* Al6Zn3Zr2Hf (C2/m): r2SCAN ρ 5.998 g cm⁻³, mean nearest-neighbor separation 2.849 Å, lattice parameter along the a axis 9.870 Å, b lattice parameter 5.753 Å, lattice constant c 7.011 Å, conventional unit cell angle β 90.72 deg
* VSi2 (vanadium disilicide) (Fddd): vdW-DF2 electronic DOS in a window of about ±0.2 eV centered on the Fermi energy 0.494 states/eV per atom
* HfBi2PbO6 (R3): PBEsol enthalpy of formation -1.84 eV/atom
* BaGaPO (P3m1): r2SCAN direction-averaged hole mass m_h (harmonic mean) 0.258 m₀
* PdHf2 (I4/mmm): r2SCAN V/N 19.2 Å³/atom [lab value: volume = 19.48 Å³/atom (diffraction)]
* NaAlS2 (P-4m2): r2SCAN+D3(BJ) enthalpy of formation -1.41 eV/atom
* SiSn (I212121): HSE06 computed bandgap 0.75 eV
* BiK2LiCl6 (R3), in the LiAg2BiCl6 lattice: r2SCAN ε_∞ (isotropic average) 3.245, zero-frequency electronic refractive index (directional average) 1.801, birefringence (n_e − n_o) 0.015
* Hf2S2SeTe (P3m1), in the Ti2S2SeTe lattice: rVV10 electronic DOS in a window of about ±0.2 eV centered on the Fermi energy 0.285 states/eV per atom
* BiInO4 (Cmmm), under biaxial strain of +0.75% in the (001) plane: r2SCAN+D3(BJ) strain-induced change in total energy 1.097 meV per atom, mean in-plane stress (negative in compression) 1.754 GPa
* Co4IrNi3 (C222): r2SCAN+rVV10 electronic DOS in a window of about ±0.4 eV centered on the Fermi energy 0.843 states/eV per atom, spin polarisation near the Fermi level -58.20 %, largest local spin magnetic moment μ_spin 2.019 μ_B, mixing energy relative to IrCo and NiCo in the I41/amd structure -6.186 meV per atom
* RhCa3Sr (Pm-3m): PET-OMAD-S (machine-learned potential) lowest zone-center optical phonon frequency (negative if imaginary) 48.33 1/cm